Formula, Symmetry, Case, Theory, Remark, Theoretical direct band gap [eV], expt.
Ga2AlAsSb2, Imm2, "(010) surface, 6.4 Å film", PBE+D3(BJ), doubtful: the gap is so narrow that the bands may be crossed or inverted, 0.509, -
CdCl2, R-3m, "sheet, 1 layer", DFT-LDA, -, 3.681, "bulk CdCl2 (R-3m): band gap 6.4 eV (single crystal, near-normal-incidence reflectance)"
BN(110) surface, #216, 5.1 Å film, HSE03, -, 4.525, "BN (hexagonal (h-BN), P63/mmc): smallest direct gap 6.45 eV (film, doped, 300 K, photocurrent excitation spectroscopy)"
LiInAsCl, R3m, "(11-20) surface, 4.2 Å film", GGA-PBEsol, -, 2.147, -